DFT results

Formula; Symmetry; Case; measured; Functional; Average volume per atom [A^3/atom]
Ni2Pt2GeSi3; #6; -; -; PBE; 14
ordered HgS0.5Te0.5; #8; -; -; PBE; 32
ordered Sn0.2Si0.8C; #160; uniaxial strain ∥ [11-20]: -1.5%; -; GFN1-xTB (tight binding); 12
HfWTi2Si4; #6; biaxially strained by +3% in the (001) plane; -; PET-MAD-S 1.6 (machine-learned potential); 16
Mg6SSe5; #156; -; -; PBE; 26
TiMo3S8; #187; -; -; rVV10; 19
Na4BaN2; #141; at p = 4 GPa; -; PET-OMat-S+D3(BJ) (machine-learned potential); 19
ordered InSb0.25P0.75; #215; biaxially strained by +3% in the (001) plane; -; GFN1-xTB (tight binding); 29
ordered Ga0.75In0.25N; #166; at p = 20 GPa; -; PBEsol; 9
rhombohedral LaGaO3; -; uniaxial strain ∥ [0001]: +1.5%; unstrained LaGaO3 (R-3c): volume 11.91 Å³/atom (diffraction); r2SCAN+D4; 12
MoO3; Pm-3m; -; MoO3 (Pnma): volume 12.69 Å³/atom (diffraction); PET-OMAD-S (machine-learned potential); 14
Au2CuSn3; #164; -; -; PBEsol; 21